Simulation summary

formula, space group, case, method, remark, result, experiment
hexagonal titanium cobalt silicide (TiCoSi), P-62m, -, vdW-DF-cx, -, electronic density of states near the Fermi level (within about 0.2 eV) 0.716 states/eV per atom, -
Zr3N2, R-3c, -, r²SCAN, -, electronic density of states near the Fermi level (within about 0.2 eV) 0.428 states/eV per atom, -
cubic intermetallic PdAl2, Fm-3m, -, HSEsol, -, electronic density of states near the Fermi level (within about 0.2 eV) 0.318 states/eV per atom; mean Fermi velocity ⟨v_F⟩ 12.84 10⁵ m/s, -
triclinic intermetallic Ag5Sn2, P-1, "biaxially strained by +1.6% in the (010) plane, cell otherwise fixed", r²SCAN, -, electronic density of states near the Fermi level (within about 0.2 eV) 0.313 states/eV per atom; strain energy 5.014 meV per atom; direction-averaged in-plane stress σ_ip (positive for tension) 2.496 GPa, -
Ir4CoAl5, P4/mmm, -, MS2, -, electronic density of states near the Fermi level (within about 0.2 eV) 0.190 states/eV per atom; degree of spin polarisation around E_F 37.88 %; maximum spin magnetic moment on a single atom 0.782 μB, -
tetragonal intermetallic Ti5Co4Ag, P4/mmm, "ε_[110] = +1.5%, uniaxial", MS0, -, electronic density of states near the Fermi level (within about 0.2 eV) 0.570 states/eV per atom; degree of spin polarisation around E_F 53.61 %; maximum spin magnetic moment on a single atom 1.309 μB, -
tetragonal intermetallic ZnTaNi2, P4/mmm, -, HSE06, -, electronic density of states near the Fermi level (within about 0.2 eV) 0.405 states/eV per atom; mean Fermi velocity ⟨v_F⟩ 5.609 10⁵ m/s; modulus of rigidity (Hill average) 71.53 GPa; polycrystalline Young's modulus (Hill) 189.5 GPa; stiffness matrix element C11 251.8 GPa; stiffness matrix element C12 146.7 GPa, -
Rh4NiPt5, P3m1, on the lattice of Rh4NiCu5, r²SCAN, -, electronic density of states near the Fermi level (within about 0.2 eV) 1.356 states/eV per atom; degree of spin polarisation around E_F -2.52 %; maximum spin magnetic moment on a single atom 0.954 μB, -
CoPt5Si3, I-4m2, -, PBEsol, -, electronic density of states near the Fermi level (within about 0.2 eV) 0.221 states/eV per atom; modulus of rigidity (Hill average) 84.72 GPa; polycrystalline Young's modulus (Hill) 226.5 GPa; stiffness matrix element C11 341.1 GPa; stiffness matrix element C12 208.7 GPa; stiffness matrix element C13 147.6 GPa, -
trigonal intermetallic Mo4Ru3Ni3, P3m1, -, optPBE-vdW, -, electronic density of states near the Fermi level (within about 0.2 eV) 1.240 states/eV per atom, -
rhombohedral intermetallic Ta5W3, R32, "ε = +2% along [0001], all other strain components zero", OFR2, -, electronic density of states near the Fermi level (within about 0.2 eV) 1.086 states/eV per atom, -
LaPtPO, P4/nmm, -, LAK, -, electronic density of states near the Fermi level (within about 0.2 eV) 0.298 states/eV per atom, -
Sc5SiTe4, I4/m, +4.5% biaxial strain in the (001) plane, PBEsol, -, electronic density of states near the Fermi level (within about 0.2 eV) 0.620 states/eV per atom; strain energy 39.41 meV per atom; direction-averaged in-plane stress σ_ip (positive for tension) 5.094 GPa, -
monoclinic tantalum palladium telluride (TaPdTe4), Cm, (100) plane strained biaxially by -1%, MGGAC, -, electronic density of states near the Fermi level (within about 0.2 eV) 0.562 states/eV per atom, -
monoclinic intermetallic TiNiAl6, C2/m, at a pressure of 2.5 GPa, r²SCAN, -, electronic density of states near the Fermi level (within about 0.2 eV) 0.371 states/eV per atom, -
monoclinic vanadium platinum sulfide (VPtS4), P2/m, -, rev-vdW-DF2, -, electronic density of states near the Fermi level (within about 0.2 eV) 0.422 states/eV per atom; degree of spin polarisation around E_F 78.43 %; maximum spin magnetic moment on a single atom 1.102 μB, -
cubic Cu3AsS4, P-43m, "ε_[001] = +3%, uniaxial", r²SCAN+D4, -, electronic density of states near the Fermi level (within about 0.2 eV) 0.283 states/eV per atom, -
orthorhombic intermetallic Ag9Cu, Pmmm, -, r²SCAN, "doubtful: the k-mesh, or the interpolation on it, may be too coarse", electronic density of states near the Fermi level (within about 0.2 eV) 0.243 states/eV per atom, -
rhombohedral InB4N3P2, R3m, -, PBEsol, -, electronic density of states near the Fermi level (within about 0.2 eV) 0.100 states/eV per atom, -
AuIn, Pnma, -, PBEsol, -, electronic density of states near the Fermi level (within about 0.2 eV) 0.278 states/eV per atom, -
rhombohedral manganese selenide (MnSe2), R-3m, same cell size and shape as MnS2, r²SCAN+rVV10, -, electronic density of states near the Fermi level (within about 0.2 eV) 0.398 states/eV per atom; degree of spin polarisation around E_F 25.51 %; maximum spin magnetic moment on a single atom 3.092 μB, "unstrained MnSe2 (cubic, Pa-3): ordered moment = 5 μB (for Mn, 4.2 K)"
tetragonal barium iron selenide (BaFe2Se4), I4/m, (001) plane strained biaxially by +1.5%, LDA, not the ground state, electronic density of states near the Fermi level (within about 0.2 eV) 0.859 states/eV per atom; maximum spin magnetic moment on a single atom 0.001 μB, "BaFe2Se4 (I4/m): ordered moment = 2.09 μB (for Fe, at 2 K, by neutron diffraction, on a powder)"
TiFe4In, F-43m, +2.4% biaxial strain in the (111) plane, r²SCAN, doubtful, electronic density of states near the Fermi level (within about 0.2 eV) 0.923 states/eV per atom; degree of spin polarisation around E_F -40.20 %; maximum spin magnetic moment on a single atom 2.611 μB; orbital moment of the most magnetic element 0.044 μB; strain energy 13.32 meV per atom; direction-averaged in-plane stress σ_ip (positive for tension) 5.656 GPa, -
hexagonal titanium cobalt sulfide (Ti6CoS2), P-62m, +1.8% shear deformation between [0001] and [1-100], r²SCAN, -, electronic density of states near the Fermi level (within about 0.2 eV) 0.602 states/eV per atom; strain energy 1.446 meV per atom; τ_shear 1.786 GPa, -